Ca3Al2As4 in C2/c, +2.4% biaxial strain in the (010) plane
functional: PET-MAD-S 1.6 (machine-learned potential)
remark: without LO-TO splitting
highest-frequency Γ mode without LO–TO splitting: 357 cm-1

intermetallic MgPt6Ga in P4/mmm, #123
functional: DFT-PBEsol
lowest zone-center optical phonon frequency (negative if imaginary): 72.28 cm-1
e-ph resistivity at 300 K (I ∥ ab): 19.69 μΩ-cm
e-ph resistivity at 300 K (I ∥ c): 21.37 μΩ-cm
EPC constant λ: 0.460
electronic mean free path at T = 300 K: 5.230 nm

GaIn3S3Se3 in R3, #146
functional: DFT (r2SCAN)
remark: without LO-TO splitting
highest-frequency Γ mode without LO–TO splitting: 287 cm-1

zirconium rhodium arsenide ZrRhAs in F-43m, #216
functional: PET-OMAD-S+D3(BJ) (machine-learned potential)
Voigt–Reuss–Hill shear modulus: 64.57 GPa
E_VRH: 173.1 GPa
elastic stiffness constant C11: 246.4 GPa
elastic stiffness constant C12: 148.6 GPa
elastic stiffness constant C44: 77.79 GPa
Hill-averaged Poisson ratio: 0.341

In4SSe3Te2 in R3m
functional: MS-PBEl
D(E) averaged from about 0.2 eV below to about 0.2 eV above E_F: 0.196 states/eV per atom

SnPb3STe3 in R3m, #160, +2% strain applied along the [0001] axis
functional: DFT (r2SCAN)
strain-induced change in total energy: 0.739 meV per atom
uniaxial stress σ (positive in tension): 0.425 GPa

beryllium mercury manganese selenide BeHgMnSe3 in Imm2, #44, lattice parameters set to BeHgCdSe3 values
functional: hybrid DFT (HSE06)
max. atomic spin moment m_s: 4.573 μ_B

AuCs3C4N4 in R3c, #161
functional: evGW@r2SCAN
theoretical band gap: 7.05 eV

intermetallic Au2PdCuIn2 in P-4m2, #115
functional: SevenNet-l3i5 (machine-learned potential)
remark: without LO-TO splitting
highest-frequency Γ mode without LO–TO splitting: 159 cm-1

potassium strontium iodide KSrI3 in Cmcm, #63, under 4 GPa
functional: hybrid DFT (HSE06)
theoretical band gap: 4.39 eV

intermetallic SrPtBi2 in Cmmm, #65
functional: DFT-PBEsol
Debye temperature Θ_D from the average sound velocity: 139.0 K
measured: SrPtBi2 (orthorhombic LuNiSn2-type, Pnma): Debye temperature 173 K (ceramic, calorimetric, low-temperature heat capacity)

Mn2YSiP in I4mm, #107
functional: DFT (LDA)
remark: doubtful: it includes the strain energy of another functional's geometry
E_form: -0.81 eV/atom

Lu2O2Te in P-3m1, #164
functional: hybrid DFT (HSE06)
remark: without LO-TO splitting
highest-frequency Γ mode without LO–TO splitting: 479 cm-1

sodium lutetium ruthenium hydride NaLuRuH6 in F-43m, #216
functional: mBEEF
remark: doubtful
directional harmonic mean hole mass ⟨1/m_h*⟩⁻¹: 8.801 m₀

SnB2TiS6 in R-3, #148, (0001) biaxial strain, ε = +1%
functional: hybrid DFT (HSE06)
cell volume per atom: 20.4 Å³/atom

Au3AgSr4P2Sb2 in Imm2, #44
functional: DFT (r2SCAN)
cell volume per atom: 25.9 Å³/atom